W2TaHf2C5 in I4/mmm
functional: DFT (r2SCAN)
bulk modulus B: 312 GPa

Ba2BiNbO6 in R-3
functional: hybrid DFT (HSE06)
computed minimum direct energy gap: 3.19 eV
calculated density: 7.14 g/cm3
formation energy with respect to competing phases: 38 meV atom⁻¹
measured: Ba2BiNbO6 (double perovskite, R-3): smallest direct gap = 3.24 eV (film, UV-vis transmission and reflection)

AlLu3O6 in Cmc2_1
functional: hybrid DFT (HSE06)
volume: 12.4 Å^3/atom

MgCaLi2N2 in P2_1/m
functional: derived from the RPA on formation and cohesion (on PBEsol's orbitals)
RPA formation energy per N atom: -2.05 eV

scheelite-type RbIO4
functional: DFT (PBE)
calculated density: 3.69 g/cm3
formation energy with respect to competing phases: 91 meV atom⁻¹
E_coh per atom: 3.11 eV atom⁻¹
measured: density = 3.918 g/cm³ (289 K)

Mn3O4 in I41/a
functional: r2SCAN+U
calculated density: 4.85 g/cm3
formation energy with respect to competing phases: 14 meV atom⁻¹
measured: Mn3O4 (hausmannite, I41/amd): density = 4.856 g/cm³ (natural mineral, specific gravity)

TlAgSe in Pnma
functional: optB86b-vdW
computed band-gap energy: 0.53 eV

NbI2Br2 in C2/m
functional: r2SCAN+rVV10
volume: 32.5 Å^3/atom

Ni3Ca2F12 in P1
functional: r2SCAN+U
largest atomic magnetic moment: 1.75 Bohr magnetons
μ_0M_s: 0.00 T
energy by which FM order is favored over the best competing order: -2 meV per magnetic atom

Ni4Sr3Li3N4 in Immm
functional: PBEsol+DMFT at 600 K, paramagnetic
mass renormalisation factor within DMFT: 1.4
Sommerfeld constant per formula unit calculated within DMFT: 21.8 mJ/(mol K²)
largest unscreened (instantaneous) local moment along one axis within DMFT: 0.99 Bohr magnetons
largest long-time local moment (z component, paramagnetic DMFT): 0.1 Bohr magnetons
paramagnetic DMFT band gap: 0.0 eV

rhombohedral Ni3Se2 in R32
functional: r2SCAN+rVV10
calculated density: 7.57 g/cm3
formation energy with respect to competing phases: -16 meV atom⁻¹
E_coh per atom: 4.32 eV atom⁻¹
D(EF): 0.42 per eV per atom
measured: density = 7.287 g/cm³ (rhombohedral, X-ray density)

Cs3RbBiH in Cmc21
functional: r2SCAN+rVV10
enthalpy of formation: -0.43 eV atom⁻¹